Q: What does HISS give for CsUZrTe5 (Pmma) (remark: doubtful)?
A: The net magnetic moment μ is 0.30 μB/atom.

Task: estimate the PBE result for HfZr3Co2 (Fd-3m).
Answer: max. atomic spin moment ms 0.000 Bohr magnetons

In the lab, MnB (Cmcm) shows a saturation moment per atom of 0.77 μB (10 K, vibrating-sample magnetometry).
Task: estimate the r2SCAN+SOC result for manganese monoboride (Cmcm).
Answer: net magnetic moment μ 1.01 μB/atom

Q: What does WC give for Ti2TaAl (P4/mmm)?
A: The lowest q = 0 optical phonon frequency ν_opt (minus sign if imaginary) is 176.1 cm⁻¹.